DFT results

Crystal; Symmetry; Case; Functional; Remark; Calculated minimum direct band gap [eV]; measured
Be2ClN2Y; #187; -; HSE06 hybrid DFT; -; 2.732; -
ordered Ga0.5Al0.5As0.5Sb0.5; #156; -; PBE0; doubtful: the run may have ended in a false, metastable or unconverged electronic or spin state; 0.591; -
cubic barium zirconate; -; +2.25% shear, axes [001] and [110]; DFT (PBEsol); -; 3.237; unstrained BaZrO3 (cubic perovskite, Pm-3m): smallest direct gap = 4.86 eV (UV-visible transmittance)
HgCl2; -; sheet; DFT-LDA; -; 2.876; -
N2PbTi; #129; -; DFT (PBEsol); doubtful: the gap is so narrow that the bands may be crossed or inverted; 0.623; -
zinc-blende Si0.5Ge0.5; #216; P = 3 GPa; HSE06@PBE; -; 3.158; -
ordered In0.5Ga0.5N; #156; ε_biax = +1.5% in the (0001) plane; HSE06@PBE; -; 1.446; In0.5Ga0.5N (alloy, wurtzite, P63mc): band gap = 1.75 eV (film, 295 K, optical absorption)
anatase (titanium dioxide); -; P = 4 GPa; DFT (PBEsol); -; 2.429; TiO2 (anatase, I41/amd) at ambient pressure: smallest direct gap = 3.5 eV
InNO4; P3221; -; HSE06@PBE; -; 3.735; -
O6ScSr2Ta; #123; -; r2SCAN meta-GGA; -; 1.843; -
ordered HgS0.5Se0.5; #156; ε_biax = +3% in the (0001) plane; mBJ; -; 0.333; -
I2InTl; #123; -; HSE06 hybrid DFT; -; 1.891; -
S4Sn3Zn; #156; -; TPSS; -; 1.419; -
lithium nitrate; #167; -; HSEsol; -; 5.385; -
C6Si5Sn; #156; ε_biax = -1.6% in the (0001) plane; HSE06@PBE; -; 3.255; -
ordered W0.5Mo0.5SSe; #156; -; r2SCAN meta-GGA; -; 1.552; W0.5Mo0.5SSe (alloy, P63/mmc): optical gap = 1.74 eV (nanostructure, UV-Vis absorbance)